ZnCdCu4O6 [Pmm2] was studied in r²SCAN, where its elastic Debye temperature equals 355.6 K.

In2BNAs2 [Cm] was studied in HSE, where its formation energy equals -0.04 eV per atom.

Within PBEsol+D3, In2Al5As5Bi2 [R3m] is found to have a calculated band gap of 0.00 eV.

Within HSE, Ti3ReNi2 [#123] is found to have a volume of 13.9 Å³ per atom.

Within TASK, HfSn2S2Se4 [#156] is found to have an electron effective mass of 0.53 electron masses.

Ta4Ti3 [P6/mmm] was studied in SevenNet-l3i5 (machine-learned potential), where its bulk modulus equals 170 GPa.

Within GGA-PBEsol, TiVSeTe3 [#156] is found to have a density of states within about 0.2 eV of the Fermi level of 0.516 states/eV per atom, a spin polarisation near the Fermi level of 3.51 % and a largest spin moment on one atom of 1.109 μB.

Within rVV10, SnPtS2Se2 [P3m1] is found to have a lowest optical phonon at the zone centre (negative if imaginary) of 28.62 cm⁻¹.

Within DFT-LDA, Sr4BrCl7 [Pm] is found to have an energy of mixing from SrBr2 and SrCl2 in the Pnma structure of 8.022 meV/atom.

Within r²SCAN, W5Nb3 [#115] is found to have a phonon-limited resistivity at 300 K of 52.3 μΩ cm.

PdGa [#221] was studied in AM05, where its volume equals 14.3 Å³ per atom. Experiment gives PdGa (P213) a volume of 14.68 Å³/atom (295 K, diffraction).

Within HSE, Sc2SbBi [#194] is found to have a density of states within about 0.2 eV of the Fermi level of 0.143 states/eV per atom.

Within DFT-LDA, MgCd3S3Se [#6] is found to have a hole mass (harmonic mean over directions) of 0.354 m_e.

Within HSE, HfAgGa [#187] (on the lattice of HfPdGa) is found to have a density of states within about 0.2 eV of the Fermi level of 0.380 states/eV per atom and a mean Fermi velocity of 6.352 10⁵ m/s.

Mg2Zn2SnWO8 [C2/m] was studied in HSE12 (remark: doubtful), where its calculated band gap equals 1.02 eV.

RuNi2Cu [P-6m2] was studied in GGA-PBEsol, where its volume equals 11.5 Å³ per atom.